DFT results

We ran r²SCAN on the MoSi2-type Zr2Cu (001) surface (22.1 Å thick film) and found that its N(E) within ~0.2 eV of EF is 1.085 states/eV per atom.
When a Zn substitutional on Si (Zn(Si)) (next to 2 Ge and 6 Ni) in ordered NiSi0.75Ge0.25 (space group Pm) (16.7% Zn-doped) is calculated with GGA-PBEsol, the lattice parameter a is 5.317 Å, the b lattice parameter is 3.180 Å, the c is 5.787 Å, the mean distance between the dopant and its 8 nearest neighbours is 2.521 Å and the ΔV/V (per-atom volumes) is 0.695 %.
We ran PBE+D3 on Ge substituting for Al (next to 1 As and 3 Sb) in Al3Sb2As (space group P3m1) (1 in 12) (remark: doubtful: the moment doesn't fit the electron count, so bands are partly filled on this k-mesh) and found that its calculated energy gap between occupied and unoccupied states is 0.000 eV.
We ran AM05 on a neutral Li interstitial defect (Li(i)) in rocksalt yttrium arsenide (supercell of 32 atoms) and found that its N(E) within ~0.4 eV of EF is 0.139 states/eV per atom.
We ran MS2 on the CuPt-ordered In0.5Ga0.5Sb (11-20) surface (8.9 Å thick film) and found that its calculated energy gap is 0.7 eV. As measured, bulk In0.5Ga0.5Sb (alloy, F-43m) has a band gap of 0.34 eV.
We ran GGA-PBE on the (010) surface of TiSi (space group Cmmm) (4.2 Å film) and found that its N(E) within ~0.2 eV of EF is 0.569 states/eV per atom.
We ran PBE+D2 on a sheet of CdP2SnS6 (space group R-3) (3 layers) and found that its valence band maximum below the vacuum level is 5.6 eV.
When ordered Mg0.25Zn0.75O (space group Pm) is calculated with GGA-PBE, the lattice parameter a is 5.261 Å, the b lattice parameter is 3.292 Å, the c is 5.678 Å and the conventional unit cell angle β is 90.00 °.
When a neutral B interstitial defect (B(i)) in L12 AuAg3 (supercell of 32 atoms) is calculated with GGA-PBE (remark: doubtful), the N(E) within ~0.4 eV of EF is 0.279 states/eV per atom.
We ran DFT-LDA on the rutile vanadium dioxide (100) surface (11.4 Å thick film) (remark: doubtful: it includes the strain energy of another functional's geometry) and found that its γ_surf is 1.0 J/m^2.
When a neutral Hg-site vacancy (V(Hg)) (site 2 of 4) in ordered Cd0.25Hg0.75Te (space group Pmm2) (supercell size: 32 atoms, reference: pure elements) is calculated with DFT-LDA (remark: doubtful: it includes the strain energy of another functional's geometry), the formation enthalpy is 1.7 eV.
When the C54 titanium disilicide (001) surface (4.2 Å thick film) is calculated with PW91, the N(E) within ~0.2 eV of EF is 0.755 states/eV per atom.
When a neutral S self-interstitial (S(i)) in SnTiS2Te2 (space group P3m1) (supercell size: 24 atoms, reference: pure elements) is calculated with PBE+D3(BJ), the formation enthalpy is -0.1 eV.
When a neutral N vacancy (next to 3 Hf and 3 Ti) in HfTi2N3 (space group P-3m1) (24-atom cell, from the pure elements) is calculated with LAK (remark: doubtful: it includes the strain energy of another functional's geometry), the formation enthalpy is 3.4 eV.
When the perovskite cadmium metastannate (001) surface (5.6 Å thick film) is calculated with r2SCAN+D3(BJ), the calculated smallest valence-to-conduction band gap at the same k-point is 1.407 eV. As measured, bulk CdSnO3 (Pnma) has an optical gap of 3.0 eV (at an unstated temperature).
We ran GGA-PBEsol on the (100) surface of TaW (space group Cmmm) (9.6 Å film) and found that its N(E) within ~0.2 eV of EF is 1.236 states/eV per atom.
We ran r2SCAN+D3(BJ) on a sheet of MoSSe (space group Cm) (number of layers: 1) and found that its electron effective mass is 0.50 mₑ.
When the (11-20) surface of Ge5Si (space group P3m1) (6.1 Å film, hydrogen-capped) is calculated with DFT-LDA, the E_vac − E_CBM is 3.5 eV.
We ran GGA-PBEsol on Pb substituting for Mg in Li2Mg (space group Cmcm) (1 in 12) and found that its N(E) within ~0.4 eV of EF is 0.451 states/eV per atom.
When Fe substituting for Ru (next to 4 Ni, 4 Ru and 4 Zr) in ScZrRu3Ni3 (space group P-4m2) (16.7% Fe) is calculated with MS2, the N(E) within ~0.4 eV of EF is 0.860 states/eV per atom, the DOS spin polarization near EF is 1.31 %, the net magnetic moment of the simulation cell (spin only) is 1.689 μB and the maximum spin magnetic moment on a single atom is 1.908 μB.
When Al4ZnMg5N8 (space group P1) is calculated with PET-OMAD-S+D3(BJ) (machine-learned potential), the V/N is 11 Å³/atom.
When a neutral S-site vacancy (V(S)) in GaS (gallium(II) sulfide) (space group R-3m) (supercell of 28 atoms) is calculated with DFT-LDA, the calculated maximum gap around the Fermi energy is 0.742 eV and the calculated energy gap between occupied and unoccupied states is 0.742 eV. In the lab, GaS (3-layer polytype, R-3m) shows a band gap of 2.55 eV (film, room-temperature photoluminescence).
When the In4NAs3 (11-20) surface (space group R3m) (6.1 Å thick film) is calculated with DFT-LDA, the nearest-neighbor distance averaged over all atoms is 2.411 Å, the film thickness measured between the outermost atomic centers is 4.875 Å and the separation of the closest pair of atoms is 2.060 Å.
We ran r²SCAN on CdO (cadmium oxide) (space group Fm-3m) and found that its modulus of rigidity (Hill average) is 52.69 GPa, its Young's modulus (Voigt–Reuss–Hill average) is 141.3 GPa, its elastic stiffness c11 is 222.5 GPa, its elastic stiffness c12 is 111.2 GPa, its elastic stiffness c44 is 50.81 GPa and its VRH Poisson's ratio is 0.341.